Compound	Space group	System	Theory	Result	experiment
Pb3Bi(PO4)3	Cc, monoclinic	-	revTPSS	formation energy per atom -1.91 eV/atom	-
Ba2In2Se5	Pbca, orthorhombic	-	r2SCAN meta-GGA	atomic volume 31.6 Å3/atom	volume = 30.57 Å³/atom (diffraction)
B33 ZrNi	-	-	r2SCAN meta-GGA	atomic volume 16.5 Å3/atom	volume = 16.65 Å³/atom (diffraction)
layered perovskite Sr2RuO4	I4/mmm, tetragonal	-	r2SCAN+D4	net magnetization 0.29 Bohr magnetons per atom	-
paraelectric CsH2PO4	-	-	rev-vdW-DF2	polycrystalline shear modulus G 11.4 GPa; polycrystalline Young's modulus E 29.7 GPa; isotropic Poisson's ratio 0.301; single-crystal elastic constant C11 87.0 GPa; single-crystal elastic constant C12 13.3 GPa; single-crystal elastic constant C13 10.5 GPa	-
SrSeO4	P2_1/c, monoclinic	-	B3LYP	theoretical smallest valence-to-conduction band separation at the same k-point 6.03 eV	-
CoSb3	Im-3	-	DFT-LDA	unit cell dimension a 8.916 Å	a = 9.034 Å (skutterudite, 298 K)
CsCl-type TiFe	-	-	revTPSS	compression modulus 213 GPa	-
Tl2CdSnSe4	I-42m, tetragonal	structure relaxed with r2SCAN+rVV10	r2SCAN+rVV10 with independent particles and HSE06's gap, where absorption reaches 1 per μm	theoretical optical band gap energy 2.12 eV	band gap = 1.39 eV (optical)
WAl4	Cm, monoclinic	-	DFT-LDA	unit cell dimension a 5.204 Å; unit-cell parameter b 17.553 Å; lattice constant c 5.167 Å; unit-cell angle β 99.92 degrees	-
CsCl-type TlCl	-	-	r2SCAN+rVV10	ν_TO(Γ) 61.2 cm⁻¹	zone-centre TO phonon = 63 cm⁻¹ (infrared reflectivity oscillator fit)
mullite-type BiMn2O5	-	-	r2SCANh	atomic volume 11.5 Å3/atom	volume = 11.59 Å³/atom (diffraction)
rock-salt BaO	Fm-3m, cubic	based on the r2SCAN crystal structure	CAM-B3LYP	theoretical energy band gap 6.45 eV	band gap = 4.2 eV (single crystal)
filled skutterudite CeFe4P12	Im-3	-	r2SCAN-L	theoretical smallest valence-to-conduction band separation at the same k-point 0.47 eV	optical gap = 0.23 eV (filled skutterudite, optical)
Nb	Im-3m, cubic	-	revPBE	v_L 4.91 km s⁻¹; shear sound velocity 1.81 km s⁻¹; Debye temperature 225 K	longitudinal speed of sound = 4.92 km/s (polycrystal, 293 K), transverse speed of sound = 2.039 km/s (bcc, polycrystal, textured, <110> along BD), Debye temperature = 277 K (low-temperature limit)
EuZnGeS4	Fddd, orthorhombic	-	DFT-LDA	unit cell dimension a 11.899 Å; unit-cell parameter b 19.752 Å; lattice constant c 19.740 Å	a = 12.234, b = 20.398, c = 20.682 Å (296 K, diffraction, on the paper's own axes)